DFT results

cubic NeRh34S30 in Pm-3m, #221 (NSP calculation) was studied in DFT-r2SCAN, where its average volume per atom equals 15.3 A^3/atom.
Within r²SCAN+rVV10, trigonal AlSiTe3 in P-31m, #162 is found to have an average volume per atom of 29.2 A^3/atom.
cubic Fe3NNi2 in P4_132, #213 was studied in DFT-r2SCAN, where its average volume per atom equals 10.2 A^3/atom.
InGa3O6 in P-1 was studied in DFT-r2SCAN, where its average volume per atom equals 11.4 A^3/atom.
trigonal PbSe2 in P-3m1, #164 was studied in r²SCAN+rVV10, where its average volume per atom equals 26.0 A^3/atom.
orthorhombic ordered In0.5Al0.5N in Pna2_1, #33 was studied in HSEsol, where its average volume per atom equals 12.4 A^3/atom.
InLiO6Si2 pyroxene was studied in DFT-HSE06, where its average volume per atom equals 11.3 A^3/atom. Measurements on InLiO6Si2 (C2/c) find a volume of 11.19 Å³/atom (diffraction).
tetragonal AlCuSe4Zn2 in I-4, #82 was studied in r²SCAN+rVV10, where its average volume per atom equals 21.9 A^3/atom.
Within r²SCAN+rVV10, orthorhombic ordered Hg0.75Cd0.25Se in Pmn2_1, #31 is found to have an average volume per atom of 28.9 A^3/atom.
Within DFT-r2SCAN, monoclinic AuIn3Mg6 in P2_1/m, #11 is found to have an average volume per atom of 21.5 A^3/atom.
double perovskite Ba2LiO6Re was studied in r²SCAN+rVV10, where its average volume per atom equals 13.2 A^3/atom.
orthorhombic AlO3Y was studied in DFT-r2SCAN, where its average volume per atom equals 10.2 A^3/atom. In the lab, AlO3Y (P63/mmc) shows a volume of 12.34 Å³/atom (diffraction).
Within DFT-r2SCAN, orthorhombic CHfNb in Imma, #74 is found to have an average volume per atom of 15.2 A^3/atom.
Within DFT-r2SCAN, hexagonal Ba2CuZn in P6_3/mmc, #194 is found to have an average volume per atom of 38.0 A^3/atom.
trigonal CuLiPd in P3m1, #156 was studied in DFT-r2SCAN, where its average volume per atom equals 13.0 A^3/atom.
monoclinic AsN9 in P2_1/c, #14 was studied in DFT-r2SCAN, where its average volume per atom equals 14.8 A^3/atom.
Within DFT-PBEsol, hexagonal GaN3Ti4 in P6_3/mmc, #194 is found to have an average volume per atom of 10.9 A^3/atom.
Within DFT-r2SCAN, hexagonal AlTi2 in P6_3/mmc, #194 is found to have an average volume per atom of 16.4 A^3/atom.
Cr2SnTeO8 in Cmmm was studied in r²SCAN+U, where its average volume per atom equals 10.9 A^3/atom.
Within DFT-r2SCAN, tetragonal AlPdSc2 in P4/mmm, #123 is found to have an average volume per atom of 18.6 A^3/atom.
tetragonal Cu2HPd2 in P4/mmm, #123 was studied in r²SCAN+rVV10, where its average volume per atom equals 11.0 A^3/atom.
Within DFT-r2SCAN, double perovskite La2NaO6Ta is found to have an average volume per atom of 13.8 A^3/atom.
monoclinic Ba3P6Si4 in P2_1/m, #11 was studied in DFT-r2SCAN, where its average volume per atom equals 24.4 A^3/atom. Experiment gives Ba3P6Si4 (P21/m) a volume of 23.99 Å³/atom (diffraction).
Within DFT-r2SCAN, monoclinic AlCo4Fe in C2/m, #12 is found to have an average volume per atom of 11.4 A^3/atom.
tetragonal Cu3N5Sr6 in P4_2mc, #105 was studied in DFT-r2SCAN, where its average volume per atom equals 19.5 A^3/atom. Experimentally, it has a volume of 19.63 Å³/atom (diffraction).
Hf2TiN in R-3m was studied in DFT-r2SCAN, where its average volume per atom equals 16.3 A^3/atom.
orthorhombic LiO4Rb2V in Cmc2_1, #36 was studied in DFT-r2SCAN, where its average volume per atom equals 16.9 A^3/atom. When it is measured, the volume is 17.05 Å³/atom (diffraction).
Within DFT-r2SCAN, monoclinic Cs3ErTe3 in C2/m, #12 is found to have an average volume per atom of 53.6 A^3/atom.
Within r²SCAN+rVV10, monoclinic Ca2Cu2Mg in C2/c, #15 is found to have an average volume per atom of 22.8 A^3/atom.
Within DFT-HSE06, HgZn26O27 in F-43m is found to have an average volume per atom of 12.1 A^3/atom.
Zn8CrTi7N16 in P1 was studied in r²SCANh, where its average volume per atom equals 11.8 A^3/atom.
tetragonal Co4Fe3Ga in P4/mmm, #123 was studied in DFT-r2SCAN, where its average volume per atom equals 11.5 A^3/atom.